Calculated properties

* MgCd2SeS2 (No. 9): r²SCAN+rVV10 calculated density 4.31 g cm⁻³, energy above the convex hull of competing phases 30 meV atom⁻¹, cohesive energy 3.26 eV per atom
* Mo2AlGe3 (1-10) surface (No. 1): r2SCAN meta-GGA surface energy σ 1.82 J/m^2
* Ge: HSE06 hybrid DFT computed smallest direct gap 0.77 eV, computed fundamental gap including spin–orbit effects 0.66 eV
* BeP2 (No. 14): r2SCAN meta-GGA calculated density 2.41 g cm⁻³, energy above the convex hull of competing phases -210 meV atom⁻¹, cohesive energy 3.92 eV per atom [observed: BeP2 (phase not stated): density 2.49 g/cm³]
* In2SnTe (No. 122): HSE06 hybrid DFT p-type Fermi surface complexity factor calculated with the HSE06 hybrid functional 1.6, hole mass mh along the lowest-mass direction with the HSE06 hybrid functional 0.49 m_e, largest eigenvalue of the HSE06 hole effective mass tensor 0.49 m_e, smallest HSE06-calculated vertical energy distance from the hole band to the next band near the VB edge 0.00 eV, assured valence-band Fermi surface complexity factor Nv*K* from HSE06 1.6, assured DOS mass md* for holes from HSE06 0.66 m_e
* Cu2NiO2 (No. 15): r2SCAN meta-GGA calculated density 5.84 g cm⁻³, energy above the convex hull of competing phases 157 meV atom⁻¹, cohesive energy 4.24 eV per atom
* MgZnB2O5 (No. 2): a hybrid's calculation of manganese's light (HSE06 ΔSCF on r²SCAN+U's structure, scaled to measurement) Eem(Mn²⁺) 1.775 eV
* Cu7PS6 (No. 198): HISS computed bandgap energy Eg from HISS 2.34 eV, computed smallest vertical gap relative to the band gap Eg, both from HISS 0.00 eV